Simulation summary

Task: estimate the DFT (LDA) result for hexagonal LaAgCu (space group P-6m2).
Answer: D(E) averaged from about 0.2 eV below to about 0.2 eV above EF 0.707 states/eV per atom and average electron speed at the Fermi level 4.883 10⁵ m/s

Q: What does DFT-PBEsol give for cubic HfTaW4 (space group F-43m) (in the unit cell of HfZrW4)?
A: The D(E) averaged from about 0.2 eV below to about 0.2 eV above EF is 0.472 states/eV per atom.

Q: What does DFT-PBEsol give for cubic ZrTe (zirconium monotelluride) (space group Fm-3m)?
A: The D(E) averaged from about 0.2 eV below to about 0.2 eV above EF is 0.974 states/eV per atom.

Task: estimate the optB88-vdW result for orthorhombic Cu6SnPb (space group Pmm2).
Answer: D(E) averaged from about 0.2 eV below to about 0.2 eV above EF 0.292 states/eV per atom

Q: What does PW91 give for cubic Co (cobalt metal) (space group Fm-3m)?
A: The D(E) averaged from about 0.2 eV below to about 0.2 eV above EF is 1.174 states/eV per atom, the average electron speed at the Fermi level is 3.739 10⁵ m/s, the near-EF spin polarization is -73.83 % and the highest spin moment of any atom is 1.726 Bohr magnetons.
Measurements on Co (cubic close-packed (fcc), nanocrystalline, Fm-3m) find an ordered moment of 1.8 μB (film, 21.6 nm, for Co, 300 K, SQUID magnetometry).

Task: estimate the DFT (LDA) result for hexagonal MoWP2Br2 (space group P-6m2).
Answer: D(E) averaged from about 0.2 eV below to about 0.2 eV above EF 0.862 states/eV per atom

Task: estimate the r2SCAN+SOC result for Hf2Si2PI (space group P4mm) (remark: doubtful).
Answer: D(E) averaged from about 0.2 eV below to about 0.2 eV above EF 0.183 states/eV per atom

Q: What does LAK give for hexagonal Lu2MoN2O2 (space group P-6m2) (at p = 2.5 GPa)?
A: The D(E) averaged from about 0.2 eV below to about 0.2 eV above EF is 0.150 states/eV per atom and the highest spin moment of any atom is 1.216 Bohr magnetons.

Task: estimate the AM05 result for trigonal Ni2In3 (space group P-3m1).
Answer: D(E) averaged from about 0.2 eV below to about 0.2 eV above EF 0.367 states/eV per atom

Q: What does DFT (LDA) give for cubic AgFeNiAl (space group F-43m) (remark: doubtful)?
A: The D(E) averaged from about 0.2 eV below to about 0.2 eV above EF is 0.933 states/eV per atom and the near-EF spin polarization is -59.88 %.

Q: What does DFT (LDA) give for cubic NiTi2 (space group Fm-3m)?
A: The D(E) averaged from about 0.2 eV below to about 0.2 eV above EF is 1.795 states/eV per atom and the average electron speed at the Fermi level is 2.019 10⁵ m/s.

Q: What does DFT (LDA) give for α-ditantalum carbide (-1.5% (0001) biaxial strain) (remark: doubtful: the k-mesh, or the interpolation on it, may be too coarse)?
A: The D(E) averaged from about 0.2 eV below to about 0.2 eV above EF is 0.223 states/eV per atom and the average electron speed at the Fermi level is 3.909 10⁵ m/s.

Task: estimate the optB88-vdW result for rhombohedral NbSTe (space group R3m).
Answer: D(E) averaged from about 0.2 eV below to about 0.2 eV above EF 1.151 states/eV per atom and average electron speed at the Fermi level 1.727 10⁵ m/s

Q: What does PBE+SOC give for trigonal MoReP2 (space group P-3m1) (in the unit cell of MoHfP2)?
A: The D(E) averaged from about 0.2 eV below to about 0.2 eV above EF is 0.710 states/eV per atom.

Q: What does DFT-PBEsol give for monoclinic TaW6 (space group C2/m) (-3.6% (001) biaxial strain) (remark: doubtful: the k-mesh, or the interpolation on it, may be too coarse)?
A: The D(E) averaged from about 0.2 eV below to about 0.2 eV above EF is 0.404 states/eV per atom.

Q: What does DFT-PBEsol give for monoclinic CrMoB8 (space group C2/m) (+3% (010) biaxial strain)?
A: The D(E) averaged from about 0.2 eV below to about 0.2 eV above EF is 0.090 states/eV per atom, the elastic strain energy is 32.90 meV atom⁻¹ and the mean in-plane stress σ∥ (positive = tensile) is 21.66 GPa.

Task: estimate the DFT-PBEsol result for hexagonal RhCo (space group P-6m2) (-1% (0001) biaxial strain).
Answer: D(E) averaged from about 0.2 eV below to about 0.2 eV above EF 1.160 states/eV per atom, average electron speed at the Fermi level 3.490 10⁵ m/s, near-EF spin polarization -16.28 % and highest spin moment of any atom 1.939 Bohr magnetons

Task: estimate the DFT-PBEsol result for ScNi2 (space group Fd-3m) (-0.5% biaxial strain in the (001) plane).
Answer: D(E) averaged from about 0.2 eV below to about 0.2 eV above EF 0.709 states/eV per atom, elastic strain energy 0.475 meV atom⁻¹ and mean in-plane stress σ∥ (positive = tensile) -1.079 GPa

Q: What does TPSS give for PdAu (space group R-3m) (+1.2% biaxial strain in the (10-10) plane)?
A: The D(E) averaged from about 0.2 eV below to about 0.2 eV above EF is 0.622 states/eV per atom and the average electron speed at the Fermi level is 5.250 10⁵ m/s.

Q: What does DFT-PBEsol give for Pb (space group I41/amd)?
A: The D(E) averaged from about 0.2 eV below to about 0.2 eV above EF is 0.581 states/eV per atom and the average electron speed at the Fermi level is 12.29 10⁵ m/s.

Task: estimate the DFT-PBE result for orthorhombic Ta2Nb3CN4 (space group Amm2).
Answer: D(E) averaged from about 0.2 eV below to about 0.2 eV above EF 0.324 states/eV per atom

Task: estimate the SCAN result for ε-dititanium nitride (+1% (001) biaxial strain).
Answer: D(E) averaged from about 0.2 eV below to about 0.2 eV above EF 0.469 states/eV per atom

Q: What does PW91 give for PdNi3GeSi3 (space group Pm) (-1.5% biaxial strain in the (100) plane)?
A: The D(E) averaged from about 0.2 eV below to about 0.2 eV above EF is 0.269 states/eV per atom.

Task: estimate the DFT (LDA) result for orthorhombic CoNiGe2 (space group Pmc21) (+1% [010] uniaxial strain, lateral dimensions fixed).
Answer: D(E) averaged from about 0.2 eV below to about 0.2 eV above EF 0.340 states/eV per atom, elastic strain energy 0.933 meV atom⁻¹ and σ (uniaxial, tension positive) 2.317 GPa

Q: What does DFT-PBE give for trigonal Fe2Ni (space group P-3m1) (-3.6% (0001) biaxial strain)?
A: The D(E) averaged from about 0.2 eV below to about 0.2 eV above EF is 1.243 states/eV per atom, the average electron speed at the Fermi level is 2.727 10⁵ m/s, the near-EF spin polarization is -51.57 %, the highest spin moment of any atom is 2.440 Bohr magnetons, the elastic strain energy is 42.42 meV atom⁻¹ and the mean in-plane stress σ∥ (positive = tensile) is -17.03 GPa.

Task: estimate the rev-vdW-DF2 result for tetragonal CaSn2ZnSe4 (space group P4mm) (at p = 2 GPa).
Answer: D(E) averaged from about 0.2 eV below to about 0.2 eV above EF 0.211 states/eV per atom

Task: estimate the DFT-PBE result for monoclinic Mn3FeP4 (space group Pm).
Answer: D(E) averaged from about 0.2 eV below to about 0.2 eV above EF 0.605 states/eV per atom, near-EF spin polarization -51.89 % and highest spin moment of any atom 1.494 Bohr magnetons

Q: What does RPBE give for orthorhombic ordered Zr0.5Ti0.5Ge (space group Amm2) ((001) plane strained biaxially by +2%, remaining dimensions unchanged)?
A: The D(E) averaged from about 0.2 eV below to about 0.2 eV above EF is 0.439 states/eV per atom.

Q: What does DFT-PBEsol give for cubic Hg3As2 (mercuric arsenide) (space group Pn-3m)?
A: The D(E) averaged from about 0.2 eV below to about 0.2 eV above EF is 0.444 states/eV per atom.

Q: What does PW91 give for KCu4As2 (space group R-3m) (-1.5% biaxial strain in the (0001) plane)?
A: The D(E) averaged from about 0.2 eV below to about 0.2 eV above EF is 0.281 states/eV per atom, the elastic strain energy is 4.974 meV atom⁻¹ and the mean in-plane stress σ∥ (positive = tensile) is -2.960 GPa.

Task: estimate the DFT-PBE result for orthorhombic PbSiCSn (space group Pmm2) (in the unit cell of GeSiCSn).
Answer: D(E) averaged from about 0.2 eV below to about 0.2 eV above EF 0.270 states/eV per atom and average electron speed at the Fermi level 8.557 10⁵ m/s

Q: What does DFT (LDA) give for cubic NiPd3 (space group Pm-3m)?
A: The D(E) averaged from about 0.2 eV below to about 0.2 eV above EF is 1.759 states/eV per atom, the average electron speed at the Fermi level is 2.682 10⁵ m/s, the near-EF spin polarization is -51.98 %, the shear modulus (VRH average) is 71.60 GPa, the modulus of elasticity (Hill average) is 194.7 GPa and the elastic modulus C11 is 287.0 GPa.